How well do first-principles methods describe C9H9ClO3 (P21)?

Volume: calculated: r²SCAN+rVV10 9.78 Å³/atom; r²SCAN+D3(BJ) 9.918 Å³/atom; rVV10 9.916 Å³/atom | experiment: 10.29 Å³/atom (122 K, diffraction)